First-principles data

When InZrN (space group R-3m) is calculated with r²SCAN, the mean atomic volume is 18.8 A^3/atom.
We ran r2SCAN+U on Li2FeF4 (space group Pbam) and found that its mean atomic volume is 10.7 A^3/atom.
When Ba3SiS (space group Cmcm) is calculated with r2SCAN+rVV10, the mean atomic volume is 37.8 A^3/atom.
We ran r²SCAN on B1 cadmium oxide and found that its mean atomic volume is 13.0 A^3/atom. When CdO (Fm-3m) is measured, the volume is 12.94 Å³/atom (diffraction).
We ran r2SCAN+rVV10 on Th5CdAs4 (space group R3m) and found that its mean atomic volume is 28.0 A^3/atom.
When ThScAu2InSn (space group P-4m2) is calculated with r²SCAN, the mean atomic volume is 25.1 A^3/atom.
We ran r²SCAN on Ta5Ga2P (space group I4/mcm) and found that its mean atomic volume is 16.1 A^3/atom.
We ran r²SCAN on Ni2Au (space group P4/nmm) and found that its mean atomic volume is 12.9 A^3/atom.
When LaCu2InO5 (space group Pc) is calculated with r²SCAN, the mean atomic volume is 13.4 A^3/atom.
We ran r2SCANh on Ta2NbO8 (space group C2/m) and found that its mean atomic volume is 13.2 A^3/atom.
When CeNi (space group Fd-3m) (no spin) is calculated with r²SCAN, the mean atomic volume is 16.6 A^3/atom.
When Co2In2Si3 (space group P3m1) is calculated with r²SCAN, the mean atomic volume is 16.1 A^3/atom.